First-principles data

| Compound | Symmetry | System | experimental value | Theory | Cell volume per atom [Å³/atom] |
|---|---|---|---|---|---|
| RuSiTi | Pnma | -3% equibiaxial strain in (001) | unstrained RuSiTi (Ima2): volume = 14.16 Å³/atom (diffraction) | CHGNet 0.3.0 (machine-learned potential) | 14.4 |
| Co7Nb3PtTi | R3m | - | - | DFT-PBEsol | 12.6 |